First-principles data

With PET-OMAD-S (machine-learned potential), we obtain for cubic GeTe in Fm-3m a cell volume per atom of 25.7 Å^3/atom. In the lab, GeTe (Fm-3m) shows a volume of 27.16 Å³/atom (diffraction).
With rev-vdW-DF2, we obtain for cubic MoPbO3 a cell volume per atom of 12.8 Å^3/atom.
With PBE+D3(BJ), we obtain for cubic Na3SbSe4 (-1.2% biaxial strain in the (001) plane) a cell volume per atom of 24.4 Å^3/atom. As measured, unstrained Na3SbSe4 (I-43m) has a volume of 26.38 Å³/atom (diffraction).
Calculations on EuIn2As2 in P63/mmc with MACE-MPA-0 (machine-learned potential) yield a cell volume per atom of 28.6 Å^3/atom. In the lab, it shows a volume of 27.42 Å³/atom (90 K, diffraction).
With PBE, we obtain for Cr2MgO4 in Cmc2_1 (-1% uniaxial strain along [001]) a cell volume per atom of 9.5 Å^3/atom. Measurements on unstrained Cr2MgO4 (Fd-3m) find a volume of 10.33 Å³/atom (diffraction).
With optB88-vdW, we obtain for ZnHg2Pd in Pmm2 (+3% biaxial strain in the (001) plane) a cell volume per atom of 19.3 Å^3/atom.
With PBEsol, we obtain for OsLiO3 in R-3c (-0.75% biaxial strain in the (0001) plane) a cell volume per atom of 9.7 Å^3/atom.
Calculations on ZnPtGe2 in P-3m1 with r²SCAN yield a cell volume per atom of 17.8 Å^3/atom.
With PBE, we obtain for YLuO3 in P3m1 (-1% uniaxial strain along [11-20]) a cell volume per atom of 13.4 Å^3/atom.
With PET-OMat-S (machine-learned potential), we obtain for SbAlPAs in Pmn2_1 a cell volume per atom of 26.0 Å^3/atom.
With GFN1-xTB (tight binding), we obtain for ordered Si0.5Sn0.5 in Imm2 (+1% uniaxial strain along [100]) a cell volume per atom of 27.3 Å^3/atom.
With PET-MAD-S 1.6 (machine-learned potential), we obtain for TaLaO4 in I-4m2 (+1% uniaxial strain along [110]) a cell volume per atom of 16.2 Å^3/atom. Experimentally, unstrained TaLaO4 (Cmc21) has a volume of 13.70 Å³/atom (diffraction).
Calculations on Mo2W3HfN6 in P-3m1 (-1% biaxial strain in the (0001) plane) with MACE-MPA-0 (machine-learned potential) yield a cell volume per atom of 10.2 Å^3/atom.
Calculations on Pb3Se2Te in P-3m1 (-1.5% biaxial strain in the (0001) plane) with PBEsol yield a cell volume per atom of 29.5 Å^3/atom.
With PBE+SOC, we obtain for wurtzite BeTe in P6_3mc (+0.75% uniaxial strain along [11-20]) a cell volume per atom of 22.6 Å^3/atom.
With MACE-MPA-0 (machine-learned potential), we obtain for TiCoPtAl in P4mm a cell volume per atom of 13.9 Å^3/atom.
Calculations on SnSiGe2 in P3m1 (-1.5% uniaxial strain along [1-100]) with MACE-MPA-0 (machine-learned potential) yield a cell volume per atom of 25.1 Å^3/atom.
With PBEsol, we obtain for Cs6CuAgO2 in P-6m2 (-1.5% biaxial strain in the (0001) plane) a cell volume per atom of 36.9 Å^3/atom.
Calculations on SrBa2O3 in P-3m1 (at 3 GPa) with PBEsol yield a cell volume per atom of 18.9 Å^3/atom.
Calculations on fluorite-type SiO2 in Fm-3m with non-SCC DFTB (tight binding) yield a cell volume per atom of 7.5 Å^3/atom. When SiO2 (P3221) is measured, the volume is 12.57 Å³/atom (diffraction).
With PBE, we obtain for MnRb2Te2 in Ibam a cell volume per atom of 40.7 Å^3/atom. Experiment gives MnRb2Te2 (Ibam) a volume of 39.08 Å³/atom (diffraction).
With PBE, we obtain for AlGaNP in P3m1 a cell volume per atom of 15.7 Å^3/atom.
Calculations on GaInZn2O5 in P6_3/mmc (+1.5% biaxial strain in the (0001) plane) with PBEsol yield a cell volume per atom of 12.0 Å^3/atom.
With MACE-MPA-0 (machine-learned potential), we obtain for Pt2Co3W5 in P4/mmm a cell volume per atom of 14.1 Å^3/atom.
With PET-MAD-S 1.6+D3(BJ) (machine-learned potential), we obtain for vacancy-ordered double perovskite Cs2TeCl6 (-1% biaxial strain in the (001) plane) a cell volume per atom of 31.0 Å^3/atom. As measured, unstrained Cs2TeCl6 (Fm-3m) has a volume of 31.65 Å³/atom (diffraction).
Calculations on ferroelectric LiNbO3 in R3c with PBEsol yield a cell volume per atom of 10.5 Å^3/atom. When LiNbO3 (R3c) is measured, the volume is 10.55 Å³/atom (diffraction).
Calculations on TiNb2TaC4 in P2/m (+4.5% uniaxial strain along [100]) with r²SCAN yield a cell volume per atom of 11.3 Å^3/atom.
With LDA, we obtain for GeSe in P6_3/mmc a cell volume per atom of 21.4 Å^3/atom. In the lab, GeSe (Pnma) shows a volume of 22.91 Å³/atom (diffraction).
Calculations on ordered Ge0.375Si0.625 in P3m1 with LAK yield a cell volume per atom of 21.7 Å^3/atom.
Calculations on HfAl2PbO6 in P4/mmm (at 6 GPa) with PET-OMat-S+D3(BJ) (machine-learned potential) yield a cell volume per atom of 9.9 Å^3/atom.
Calculations on Cd2MgO3 in Imm2 with PBE yield a cell volume per atom of 15.3 Å^3/atom.
Calculations on MnCrO4 in Cmmm (+0.8% uniaxial strain along [001]) with PBE yield a cell volume per atom of 9.6 Å^3/atom. In experiments on unstrained MnCrO4 (Cmcm), the volume is 12.84 Å³/atom (298 K, diffraction).